According to DD-r2SCANH, Rb₂ScAgF₆ (#148) has a theoretical largest spacing between adjacent energy levels near the Fermi level of 8.142 eV and a theoretical energy gap between occupied and unoccupied states of 8.142 eV.
At the r2SCAN level, YRu4Sn6 (I-42m) shows a density of states N(E) averaged over approximately E_F ± 0.4 eV of 0.562 states/eV per atom.
According to PET-OMAD-S (machine-learned potential), the (110) surface of CaMg5Y4 (P4/mmm) (10.7 Å film) has a surface formation energy of 0.82 J/m2.
According to r2SCAN+D3(BJ)-ATM, RhAg8 (I4/mmm) has a density of states N(E) averaged over approximately E_F ± 0.4 eV of 0.433 states/eV per atom.
According to N12, a (010)-oriented CaIn₂SnBi₂ surface (#26) (film thickness 10.7 Å) (remark: doubtful: it includes the strain energy of another functional's geometry) has a surface formation energy of 0.57 J/m2.
According to PBEsol, the Nb_Fe× defect in Nb₂FePtSn₂ (#122) (24-atom host supercell, chemical potentials taken from the elemental phases) (remark: doubtful) has a defect formation energy of 4.00 eV.
According to PBEsol, SrCaPt₆Ga₄ (#191) (remark: doubtful) has a density of states N(E) averaged over approximately E_F ± 0.4 eV of 0.244 states/eV per atom.
According to r2SCAN, Fe₂PtNi₅ (#160) has a ΔE_f of 0.01 eV/atom.
According to HSE06+D3, Si₃GeS₄ (#5) has a crystal density of 2.377 g/cm3, an average nearest-neighbor distance of 2.151 Å, a cell parameter a of 5.189 Å, a lattice parameter b of 15.04 Å, a c-axis length of 5.188 Å and a conventional-cell β of 100.2 degrees.
At the r2SCAN level, CdZn₃S₂Te₂ (#156) shows a cell parameter a of 4.164 Å and a c-axis length of 13.57 Å.
At the HSE06+D3(BJ) level, a nanosheet of 1T-PdSe₂ (layer count 4) shows an E_vac − E_F of 5.24 eV. Measurements on PdSe2 (puckered pentagonal layered, Pbca) find a work function of 4.88 eV (film, 20 layers, Kelvin probe force microscopy).
According to sX-LDA, the Cu_Se× defect in SrScCuSeTe₂ (#63) (supercell of 36 atoms) has a theoretical largest spacing between adjacent energy levels near the Fermi level of 0.924 eV, a total spin moment m_s of the cell of 1 μ_B and a maximum spin magnetic moment on a single atom of 0.117 μ_B.
At the PBEsol level, the Va_La× defect in LaCu₂O₄ (#88) (28-atom host supercell, chemical potentials taken from the elemental phases) (remark: doubtful) shows a defect formation energy of 10.14 eV.
According to HSE06, the Va_Ta× defect in Ta₂NbWRu₂ (#65) (supercell of 24 atoms) has a density of states N(E) averaged over approximately E_F ± 0.4 eV of 0.291 states/eV per atom.
According to GAM, a (110)-oriented Cd₂ZnSe₃ surface (#36) (film thickness 4.1 Å) (remark: doubtful: it includes the strain energy of another functional's geometry) has a surface formation energy of 0.18 J/m2.
According to HSE06, Hf₂TiVTa₄Ge₄ (#38) (remark: doubtful: the cell and its end members may not have kept one structure) has an energy of mixing ΔE_mix (reference states: HfTiTa₂Ge₂ and HfVTa₂Ge₂, both in space group I4mm) of -0.668 meV per atom.
According to HSEsol, a sheet of P (P-3m1) (3 layers) has a theoretical band-gap energy of 1.27 eV. As measured, P (Cmce) has an optical gap of 1.15 eV (nanostructure, 2 layers, 77 K, polarised reflectance).
According to PBEsol, a (001)-oriented InAs surface (#136) (film thickness 6.5 Å) has an EA of 4.67 eV. Experiment gives InAs (F-43m) an electron affinity of 4.9 eV (300 K).
According to mBEEF, Ca4Co4SiGeN2 (C2/m) has a density of states N(E) averaged over approximately E_F ± 0.4 eV of 0.492 states/eV per atom.
At the r2SCAN level, B₅PAs₂Sb₂ (#44) shows a hole effective mass (harmonic mean over directions) of 0.220 m0.
According to rMGGAC, the (110) surface of AuAg4 (I4/m) (9.1 Å film) has an E_vac − E_F of 4.00 eV.
According to EAM (force field), Co₇CuAg₂ (#38) has a Hill shear modulus of 44.59 GPa, a Young's modulus (Voigt–Reuss–Hill average) of 121.2 GPa, a highest Γ-point phonon frequency of the simulation cell of 288.2 cm^-1, an energy of mixing ΔE_mix (reference states: Co₇Ag₃ and Co₇Cu₃, both in space group Amm2) of -4.091 meV per atom, a polycrystalline Poisson's ratio ν (Hill average) of 0.359 and a speed of sound (longitudinal, polycrystalline) of 4.701 km/s.
At the AK13 level, vanadium on the Sr site in Sr₂SnO₄ (#64) (dopant: V, 25%) shows a total spin moment m_s of the cell of 1 μ_B and a maximum spin magnetic moment on a single atom of 1.046 μ_B.
According to rev-vdW-DF2, Li₂CdSiTe₂Se₂ (#5) has a volume per atom of 27.0 Å³ per atom.